compound, symmetry, case, theory, result, experiment
A15 V₃Si, Pm3̄n, -, DFT (PBEsol), lattice parameter along the a axis 4.651 Å; volumetric mass density 5.971 g/cm³; mean nearest-neighbour distance 2.394 Å; distance from silicon to the closest atom in its first coordination shell 2.600 Å; longest Si–X distance (X = first-shell neighbor) 2.600 Å, "a = 4.738 Å (A15, polycrystal, Si-poor V3Si, sample contains parasitic second phase, powder x-ray diffraction), density 5.67 g/cm³ (X-ray)"
Nd₅Ni₆In₁₁, Cmmm, -, DFT (PBE), lattice parameter along the a axis 14.67 Å; cell length b 14.70 Å; c lattice constant 4.420 Å, -
bcc Ta, -, P = 4 GPa, DFT (PBEsol), lattice parameter along the a axis 3.262 Å; volumetric mass density 17.31 g/cm³; mean nearest-neighbour distance 2.825 Å; distance from tantalum to the closest atom in its first coordination shell 2.825 Å; longest Ta–X distance (X = first-shell neighbor) 2.825 Å; volume change -1.870 %, "Ta (bcc, Im-3m) at ambient pressure: a = 3.3 Å (bulk); Ta (cubic, Im-3m) at ambient pressure: density 16.6 g/cm³"
simple cubic Sb, -, P = 4.5 GPa, DFT (r2SCAN), lattice parameter along the a axis 3.019 Å; volumetric mass density 7.350 g/cm³; mean nearest-neighbour distance 3.019 Å; distance from antimony to the closest atom in its first coordination shell 3.019 Å; longest Sb–X distance (X = first-shell neighbor) 3.019 Å, "Sb (Pm-3m) at ambient pressure: a = 3.16 Å (diffraction); Sb (hexagonal, R-3m) at ambient pressure: density 6.684 g/cm³ (298 K)"
Ti₂N₂O, Cc, (001) plane strained biaxially by -1.2%, DFT (PBE), lattice parameter along the a axis 8.673 Å; cell length b 5.104 Å; c lattice constant 5.584 Å; volumetric mass density 4.422 g/cm³; mean nearest-neighbour distance 1.880 Å; distance from nitrogen to the closest atom in its first coordination shell 1.853 Å, -
ordered GaAs₀.₂Sb₀.₈, I4̄m2, (110) plane strained biaxially by +1%, DFT (PBE), lattice parameter along the a axis 4.343 Å; c lattice constant 30.80 Å; volumetric mass density 5.206 g/cm³; mean nearest-neighbour distance 2.651 Å; distance from gallium to the closest atom in its first coordination shell 2.573 Å; longest Ga–X distance (X = first-shell neighbor) 2.687 Å, -
Er₂Mn₃B₆, Cmmm, -, DFT (PBE), lattice parameter along the a axis 7.415 Å; cell length b 8.949 Å; c lattice constant 3.542 Å, -
Cd₄Zn₂S₃Se₃, P3m1, (0001) plane strained biaxially by +1.5%, DFT (PBE), lattice parameter along the a axis 4.230 Å; c lattice constant 20.41 Å; volumetric mass density 4.797 g/cm³; mean nearest-neighbour distance 2.534 Å; distance from sulfur to the closest atom in its first coordination shell 2.359 Å; longest S–X distance (X = first-shell neighbor) 2.583 Å, -
AuSbTe2, R3m, -0.5% biaxial strain in the (0001) plane, DFT (PBE), lattice parameter along the a axis 4.211 Å; c lattice constant 21.67 Å; volumetric mass density 8.591 g/cm³; mean nearest-neighbour distance 2.907 Å; distance from tellurium to the closest atom in its first coordination shell 2.814 Å; longest Te–X distance (X = first-shell neighbor) 3.350 Å, -
GaAl₂Sb₂As, Imm2, -, DFT (r2SCAN), lattice parameter along the a axis 4.255 Å; cell length b 12.74 Å; c lattice constant 5.996 Å; volumetric mass density 4.518 g/cm³; mean nearest-neighbour distance 2.536 Å; distance from gallium to the closest atom in its first coordination shell 2.527 Å, -
Gd₂CoSi₃, P6/mmm, -, PBE+U, lattice parameter along the a axis 8.018 Å; c lattice constant 4.081 Å, -
MgTaNbO₆, P4̄2₁m, uniaxially strained by -2.4% along [001], DFT (r2SCAN), lattice parameter along the a axis 4.760 Å; c lattice constant 8.967 Å; volumetric mass density 6.442 g/cm³; mean nearest-neighbour distance 1.977 Å; distance from tantalum to the closest atom in its first coordination shell 1.965 Å; longest Ta–X distance (X = first-shell neighbor) 1.999 Å, -
NbWMo, P3m1, -, DFT (PBEsol), lattice parameter along the a axis 4.484 Å; c lattice constant 2.761 Å; volumetric mass density 12.87 g/cm³; mean nearest-neighbour distance 2.741 Å; distance from molybdenum to the closest atom in its first coordination shell 2.740 Å; longest Mo–X distance (X = first-shell neighbor) 2.761 Å, -
ordered Mo₀.₇₅W₀.₂₅Se₂, Pmm2, (010) plane strained biaxially by +0.75%, PBE+D3(BJ), lattice parameter along the a axis 3.301 Å; cell length b 12.69 Å; c lattice constant 5.718 Å; volumetric mass density 7.653 g/cm³; mean nearest-neighbour distance 2.532 Å; distance from selenium to the closest atom in its first coordination shell 2.531 Å, -
ordered Sn₀.₅Si₀.₅, Pmma, (010) plane strained biaxially by -1%, DFT (PBEsol), lattice parameter along the a axis 4.206 Å; cell length b 4.205 Å; c lattice constant 11.93 Å; volumetric mass density 4.623 g/cm³; mean nearest-neighbour distance 2.542 Å; distance from silicon to the closest atom in its first coordination shell 2.427 Å, -
BaAl2SnO6, R32, at 4.5 GPa, DFT (PBE), lattice parameter along the a axis 5.364 Å; c lattice constant 13.41 Å; volumetric mass density 6.052 g/cm³; mean nearest-neighbour distance 2.007 Å; distance from tin to the closest atom in its first coordination shell 2.071 Å; longest Sn–X distance (X = first-shell neighbor) 2.071 Å, -
Dy₂Mn₂O₇, Fd3̄m, -, PBE+U, lattice parameter along the a axis 10.03 Å, a = 9.929 Å
SrTaNb₂O₆, Amm2, (100) plane strained biaxially by -1%, DFT-LDA, lattice parameter along the a axis 2.917 Å; cell length b 11.50 Å; c lattice constant 7.216 Å; volumetric mass density 7.551 g/cm³; mean nearest-neighbour distance 2.018 Å; distance from oxygen to the closest atom in its first coordination shell 1.907 Å, -
B1 CsF, -, P = 2 GPa, DFT (r2SCAN), lattice parameter along the a axis 5.886 Å; volumetric mass density 4.948 g/cm³; mean nearest-neighbour distance 2.943 Å; distance from cesium to the closest atom in its first coordination shell 2.943 Å; longest Cs–X distance (X = first-shell neighbor) 2.943 Å; volume change -6.270 %, "CsF (Fm-3m) at ambient pressure: a = 6.02 Å (293 K), density 4.64 g/cm³ (single crystal)"
Pt₁₀AuAlP₂, Pmmm, (001) plane strained biaxially by +2.25%, DFT (PBE), lattice parameter along the a axis 3.999 Å; cell length b 7.248 Å; c lattice constant 7.654 Å; volumetric mass density 16.74 g/cm³; mean nearest-neighbour distance 2.515 Å; distance from gold to the closest atom in its first coordination shell 2.888 Å, -
TlInV4O9, C2/m, -, PBE+U, "lattice parameter along the a axis 19.54 Å; cell length b 3.885 Å; c lattice constant 11.90 Å; ∠(a, c) of the conventional cell 109.4 degrees", -
ordered EuS₀.₅Te₀.₅, P4/mmm, uniaxially strained by -1% along [001], DFT (PBE), lattice parameter along the a axis 4.400 Å; c lattice constant 6.169 Å; volumetric mass density 6.445 g/cm³; mean nearest-neighbour distance 3.085 Å; distance from tellurium to the closest atom in its first coordination shell 3.085 Å; longest Te–X distance (X = first-shell neighbor) 3.111 Å, -
hexagonal Ag2O, P-3m1, +1.5% biaxial strain in the (0001) plane, DFT (r2SCAN), lattice parameter along the a axis 3.226 Å; c lattice constant 4.793 Å; volumetric mass density 8.910 g/cm³; mean nearest-neighbour distance 2.318 Å; distance from silver to the closest atom in its first coordination shell 2.318 Å; longest Ag–X distance (X = first-shell neighbor) 2.318 Å, "Ag2O (CdI2 type, P-3m1): a = 3.072, c = 4.941 Å (phase obtained at high temperature and pressure); unstrained Ag2O (cubic, Pn-3m): density 7.2 g/cm³ (298 K)"
TiMo₃CN₃, P3m1, (112̄0) plane strained biaxially by -1.5%, DFT (r2SCAN), lattice parameter along the a axis 2.855 Å; c lattice constant 22.13 Å; volumetric mass density 8.181 g/cm³; mean nearest-neighbour distance 2.127 Å; distance from carbon to the closest atom in its first coordination shell 2.130 Å; longest C–X distance (X = first-shell neighbor) 2.182 Å, -
GaAlO₃, R3c, (0001) plane strained biaxially by +2.4%, DFT (PBEsol), lattice parameter along the a axis 5.008 Å; c lattice constant 13.01 Å; volumetric mass density 5.103 g/cm³; mean nearest-neighbour distance 1.913 Å; distance from oxygen to the closest atom in its first coordination shell 1.905 Å; longest O–X distance (X = first-shell neighbor) 2.118 Å, -
CdZn₂O₃, Cm, -, DFT (PBE), "lattice parameter along the a axis 12.55 Å; cell length b 3.386 Å; c lattice constant 8.111 Å; volumetric mass density 5.819 g/cm³; mean nearest-neighbour distance 2.033 Å; ∠(a, c) of the conventional cell 105.3 degrees", -
RbNaMnO₂, Cccm, -, PBE+U, lattice parameter along the a axis 9.690 Å; cell length b 10.16 Å; c lattice constant 6.982 Å, -
Cs₄TiGeCl₁₂, R3̄m, P = 8 GPa, DFT (PBE), lattice parameter along the a axis 6.707 Å; c lattice constant 32.83 Å; volumetric mass density 4.196 g/cm³; mean nearest-neighbour distance 2.545 Å; distance from chlorine to the closest atom in its first coordination shell 2.303 Å; longest Cl–X distance (X = first-shell neighbor) 2.328 Å, -
Ru₂CoNiSi₈, R3m, -, DFT (PBE), lattice parameter along the a axis 3.829 Å; c lattice constant 39.96 Å; volumetric mass density 5.347 g/cm³; mean nearest-neighbour distance 2.366 Å, -
Rb2PdAgF6, I4/mmm, -2% uniaxial strain along [001], DFT (PBEsol), lattice parameter along the a axis 6.138 Å; c lattice constant 8.498 Å; volumetric mass density 5.179 g/cm³; mean nearest-neighbour distance 2.266 Å; distance from silver to the closest atom in its first coordination shell 2.227 Å; longest Ag–X distance (X = first-shell neighbor) 2.269 Å, -
CdPbAs₂, P4̄m2, P = 2 GPa, DFT (PBE), lattice parameter along the a axis 4.407 Å; c lattice constant 6.144 Å; volumetric mass density 6.531 g/cm³; mean nearest-neighbour distance 2.660 Å, -
CoPd, P3m1, uniaxially strained by +2.4% along [0001], DFT (PBE), lattice parameter along the a axis 2.674 Å; c lattice constant 13.11 Å; volumetric mass density 10.14 g/cm³; mean nearest-neighbour distance 2.589 Å; distance from cobalt to the closest atom in its first coordination shell 2.449 Å; longest Co–X distance (X = first-shell neighbor) 2.698 Å, -